Simulation summary

Task: estimate the DFT (PBE) result for Sn$_{2}$BiSb$_{3}$Te$_{8}$ (Cm, #8).
Answer: computed lowest direct bandgap 0.192 eV

Task: estimate the DFT (PBE) result for Ga6AlP2As5 (Cm) (-1% uniaxial strain along [100]).
Answer: mean atomic volume 23 Å3/atom

Q: What does PBE+U give for ScNi$_{2}$O$_{4}$ (P$\bar{1}$, #2)?
A: The formation energy per atom is -1.9 eV per atom.

Q: What does HSE06@PBE give for RuSi (F-43m)?
A: The computed lowest direct bandgap is 0.401 eV.
In the lab, RuSi (P213) shows a band gap of 0.31 eV (activated resistivity).

Task: estimate the MACE-MPA-0 (machine-learned potential) result for Al$_{3}$N$_{2}$As (P3m1, #156).
Answer: formation energy per atom -0.9 eV per atom

Task: estimate the DFT (PBE) result for V7Ir3Pt18 (P-3m1).
Answer: largest local magnetic moment (spin contribution) 1.450 Bohr magnetons

Q: What does DFT (PBEsol) give for BeHg3Zn2Se6 (Cm)?
A: The mean atomic volume is 25 Å3/atom.

Q: What does RPBE give for LiVSSe (Cm, #8)?
A: The total magnetic moment per atom is 0.0 μ_B/atom.

Task: estimate the Stillinger-Weber (force field) result for a sheet of WMoS4 (+1% uniaxial strain in its plane, at right angles to a shortest lattice vector).
Answer: total energy per atom referenced to zero strain 0.954 meV atom⁻¹ and in-plane uniaxial stress (+ tensile, − compressive) 1.080 N/m

Task: estimate the vdW-DF-cx result for AuHgPb$_{8}$ (C222, #21) (ε$_{biax}$ = +3% in the (010) plane, all other strains zero) (remark: doubtful: it includes the strain energy of another functional's geometry).
Answer: total energy per atom referenced to zero strain 40.88 meV atom⁻¹

Q: What does r2SCAN meta-GGA give for rocksalt magnesium telluride?
A: The computed lowest direct bandgap is 2.830 eV.
Experiment gives MgTe (zincblende, F-43m) a band gap of 3.4 eV (direct, low temperature).

Task: estimate the MACE-MPA-0 (machine-learned potential) result for a sheet of YNbSe6 (remark: doubtful).
Answer: formation energy per atom -0.9 eV per atom

Task: estimate the PET-MAD-S 1.6 (machine-learned potential) result for gray selenium (Se) (remark: doubtful: it includes the strain energy of another functional's geometry).
Answer: structural energy difference relative to the C2/m form -196.3 meV atom⁻¹

Task: estimate the r2SCAN meta-GGA result for Ba$_{2}$SrTi$_{3}$O$_{9}$ (P3m1, #156) (+2% [1$\bar{1}$00] uniaxial strain).
Answer: computed band gap 2.4 eV

Task: estimate the DFT (PBE) result for Mo$_{3}$CrCN$_{3}$ (Pm, #6) (1.5 GPa).
Answer: mean atomic volume 10 Å3/atom

Task: estimate the DFT (PBEsol) result for TaIrAl2 (I-4m2) (+1.2% uniaxial strain along [110]).
Answer: lattice parameter a 3.887 Å, lattice parameter c 8.045 Å, density 11.67 g/cm3, average nearest-neighbor distance ⟨d$_{NN}$⟩ 2.731 Å, min. Al–1NN distance 2.731 Å and largest Al–ligand distance in the first coordination shell 2.797 Å